First-principles data

Calculations on Au11 Bi6 Re1 Sb12 Te6 [P-3, No. 147] with r2SCAN meta-GGA yield an E_f of -0.02 eV/atom. With r2SCAN+D4, we obtain for Bi1 Li2 S4 Sb1 [Pmn21, No. 31] an E_f of -0.82 eV/atom. Calculations on intermetallic Pd2Ag [I4/mmm, No. 139] with r2SCAN meta-GGA yield an E_f of -0.04 eV/atom. Calculations on intermetallic Ni2CuAl [P4/mmm, No. 123] with r2SCAN meta-GGA yield an E_f of -0.38 eV/atom. Experimentally, Ni2CuAl (alloy, Pm-3m) has a formation enthalpy of -155.6 kJ/mol, or -0.4032 eV/atom (high-temperature direct reaction calorimetry). Calculations on LaSc2O4 (lanthanum scandium oxide) [R-3m, No. 166] with r2SCAN meta-GGA yield an E_f of -3.51 eV/atom. Calculations on BiSb31O48 [P1] with r2SCANh yield an E_f of -1.38 eV/atom. Calculations on ZrS2 [C2/m] with r2SCAN+rVV10 yield an E_f of -1.77 eV/atom. When ZrS2 (hexagonal, P-3m1) is measured, the formation enthalpy is -577.4 kJ/mol, or -1.995 eV/atom (298 K). Calculations on B4 Cd1 Sb2 Sc3 [P-3m1, No. 164] with r2SCAN meta-GGA yield an E_f of -0.61 eV/atom.